## SiC: 4H-SiC with 3 C and 1 O added, and 2 Si removed, structure a258b6
DFT (r2SCAN) results
energy relative to the starting structure: -1.87 eV

## Cl1 In1 (space group P6₃/mmc, no. 194)
hybrid DFT (HSE06) results
calculated energy band gap: 3.02 eV

## Cu1 Te2 Y1 (space group P6₃mc, no. 186)
hybrid DFT (HSE06) results
calculated energy band gap: 1.11 eV
measured: Cu1 Te2 Y1 (low-temperature trigonal, P-3m1): band gap = 0.6 eV (ceramic)

## F4 Ge5 O8 (space group P2/m, no. 10)
r²SCAN+rVV10 results
volume: 9.9 Å³/atom

## B4 Rh5 Sr2 (space group Fmmm, no. 69)
DFT (r2SCAN) results
density ρ: 7.75 g/cm^3
cohesive energy of the solid: 5.67 eV atom⁻¹
Fermi-level density of states: 0.432 per eV per atom

## Al2 F13 Mg2 Na3 (space group Cm, no. 8)
DFT (r2SCAN) results
volume: 12.5 Å³/atom

## O5 Se1 Ti1 (space group P4/n, no. 85)
hybrid DFT (HSE06) results
calculated energy band gap: 4.51 eV

## AlN, doped with 10^15.6 cm⁻³ Mg, grown at 750 °C with anion share 1
Our DFT code (r²SCAN) results
Fermi level position at room temperature: 0.295 eV
acceptor binding energy: 0.309 eV
supersaturation Δμ: -0.495 eV

## La3 Mg3 Ni2 Zn1(101̄0) surface (space group P6̄2m, no. 189), no spin
DFT (r2SCAN) results
surface formation energy: 0.91 J/m2

## I4 Te1 Tl2 (space group I4/mmm, no. 139)
hybrid DFT (HSE06) results
calculated energy band gap: 1.81 eV

## Ba1 O4 U1 (space group P2₁/c, no. 14)
r²SCAN+rVV10 results
density ρ: 7.44 g/cm^3
energy above the convex hull of competing phases: 56 meV/atom
cohesive energy of the solid: 6.69 eV atom⁻¹
measured: Ba1 O4 U1 (orthorhombic, Pbcm): density = 7.56 g/cm³ (298 K)

## fourfold vacancy in ZrO2 at Δμ(O) = −4 eV
VASP (HSE06 single points, Freysoldt) results
relaxation energy for the first trapped electron: 1.25 eV
optical trap depth of the first electron: 3.23 eV
binding energy E_bind: 0.000 eV

## Ag1 Pd2 Re2 (space group P3̄m1, no. 164)
DFT (r2SCAN) results
net magnetization: 0.00 μB/atom

## F3 O1 Ta1 (space group Cmcm, no. 63)
r²SCAN+rVV10 results
formation enthalpy: -3.42 eV atom⁻¹

## Bi1 O5 Pb1 V1 (space group C2/m, no. 12)
G₀W₀@r²SCAN results
calculated fundamental band gap from G₀W₀: 3.96 eV

## LuOF (space group R-3m)
DFT (r2SCAN) results
net magnetization: 0.00 μB/atom